{"compound": "Ag2HgSiTeSe3", "space_group": "Cm, no. 8", "method": "r2SCAN+rVV10", "shear elastic modulus [GPa]": 13, "Young's modulus [GPa]": 34}
{"compound": "KBe4P3 (potassium beryllium phosphide)", "space_group": "R-3m, no. 166", "method": "r2SCAN", "shear elastic modulus [GPa]": 53, "Young's modulus [GPa]": 127}
{"compound": "Hf2TaC2Te", "space_group": "P63/mmc", "method": "r2SCAN", "shear elastic modulus [GPa]": 111, "Young's modulus [GPa]": 278}
{"compound": "VP2O7", "space_group": "P-1, no. 2", "method": "r2SCAN+U", "shear elastic modulus [GPa]": 39, "Young's modulus [GPa]": 81}
{"compound": "ordered Mg0.2Cd0.8Se", "space_group": "I-4, no. 82", "method": "r2SCAN+rVV10", "shear elastic modulus [GPa]": 15, "Young's modulus [GPa]": 41}
{"compound": "Mn2Co2NiRhSn2", "space_group": "P-4m2, no. 115", "method": "r2SCAN", "shear elastic modulus [GPa]": 79, "Young's modulus [GPa]": 204}
{"compound": "PdPtIn2 intermetallic", "space_group": "P-3m1, no. 164", "method": "r2SCAN", "shear elastic modulus [GPa]": 25, "Young's modulus [GPa]": 69}
{"compound": "Ti7Tl2Ga2B8 (titanium thallium gallium boride)", "space_group": "Pmn21, no. 31", "method": "r2SCAN", "shear elastic modulus [GPa]": 112, "Young's modulus [GPa]": 273}
{"compound": "ordered Mg0.8Zn0.2O", "space_group": "I4/m, no. 87", "method": "r2SCAN+rVV10", "shear elastic modulus [GPa]": 123, "Young's modulus [GPa]": 299}
{"compound": "Cu2NiSi (copper nickel silicide)", "space_group": "P4/nmm, no. 129", "method": "r2SCAN", "shear elastic modulus [GPa]": 38, "Young's modulus [GPa]": 108}
{"compound": "Co4Ge (cobalt germanide)", "space_group": "R-3m, no. 166", "method": "r2SCAN", "shear elastic modulus [GPa]": 77, "Young's modulus [GPa]": 202}
{"compound": "RbHfON", "space_group": "P4/nmm, no. 129", "method": "r2SCAN+rVV10", "shear elastic modulus [GPa]": 33, "Young's modulus [GPa]": 86}
{"compound": "CdSnBr4 (cadmium tin bromide)", "space_group": "C2/m, no. 12", "method": "r2SCAN+rVV10", "shear elastic modulus [GPa]": 8, "Young's modulus [GPa]": 22}
{"compound": "Re16Al16Si15As", "space_group": "P4mm", "method": "r2SCAN", "shear elastic modulus [GPa]": 172, "Young's modulus [GPa]": 409}
{"compound": "PtBe", "space_group": "P213", "method": "r2SCAN", "shear elastic modulus [GPa]": 75, "Young's modulus [GPa]": 201}
{"compound": "Ti4Au2SiN2", "space_group": "P63/mmc, no. 194", "method": "r2SCAN", "shear elastic modulus [GPa]": 65, "Young's modulus [GPa]": 174}
{"compound": "Cs2K2MgIn2As4", "space_group": "Pccm, no. 49", "method": "r2SCAN", "shear elastic modulus [GPa]": 9, "Young's modulus [GPa]": 24}
{"compound": "Se4O7", "space_group": "P21, no. 4", "method": "r2SCAN", "shear elastic modulus [GPa]": 12, "Young's modulus [GPa]": 29}
{"compound": "KZr3O2N2", "space_group": "R-3m", "method": "r2SCAN", "shear elastic modulus [GPa]": 90}
{"compound": "BaHgTe2 (barium mercury telluride)", "space_group": "Pca21, no. 29", "method": "r2SCAN+rVV10", "shear elastic modulus [GPa]": 9, "Young's modulus [GPa]": 24}
{"compound": "Ca3FeAlSi3O12", "space_group": "Ia-3, no. 206", "method": "r2SCAN+U", "shear elastic modulus [GPa]": 98, "Young's modulus [GPa]": 244}
{"compound": "YUO4 (yttrium uranium oxide)", "space_group": "Fddd, no. 70", "method": "r2SCAN", "shear elastic modulus [GPa]": 86, "Young's modulus [GPa]": 221}
{"compound": "gallium antimonate", "space_group": "P21212, no. 18", "method": "r2SCAN", "shear elastic modulus [GPa]": 100, "Young's modulus [GPa]": 258}
{"compound": "Tl3AsTe3", "space_group": "P213", "method": "r2SCAN+rVV10", "shear elastic modulus [GPa]": 8, "Young's modulus [GPa]": 22}
{"compound": "FeAsO3", "space_group": "Pnma, no. 62", "method": "r2SCAN+U", "shear elastic modulus [GPa]": 80, "Young's modulus [GPa]": 203}
{"compound": "BiAl(BO3)2", "space_group": "P-31c, no. 163", "method": "r2SCAN", "shear elastic modulus [GPa]": 77, "Young's modulus [GPa]": 202}
{"compound": "VRe4C3 (vanadium rhenium carbide)", "space_group": "P-6m2, no. 187", "method": "r2SCAN", "shear elastic modulus [GPa]": 244, "Young's modulus [GPa]": 605}
{"compound": "MgF2", "space_group": "Pa-3", "method": "r2SCAN", "shear elastic modulus [GPa]": 63, "Young's modulus [GPa]": 160, "experimental value": "MgF2 (P42/mnm): shear modulus 54.7 GPa (298 K, ultrasonic pulse superposition), Young's modulus 114 GPa (298 K, Irtran 1)"}
{"compound": "Ni6AuGe2 (nickel gold germanide)", "space_group": "P-3m1, no. 164", "method": "r2SCAN", "shear elastic modulus [GPa]": 50, "Young's modulus [GPa]": 137}
{"compound": "molybdenum(VI) oxide", "space_group": "R3c, no. 161", "method": "r2SCAN", "shear elastic modulus [GPa]": 25, "Young's modulus [GPa]": 61}
{"compound": "Cd2Ti4N3 (cadmium titanium nitride)", "space_group": "R-3m, no. 166", "method": "r2SCAN", "shear elastic modulus [GPa]": 101, "Young's modulus [GPa]": 250}
{"compound": "Ga(NH2)F2", "space_group": "Cc, no. 9", "method": "r2SCAN", "shear elastic modulus [GPa]": 23, "Young's modulus [GPa]": 59}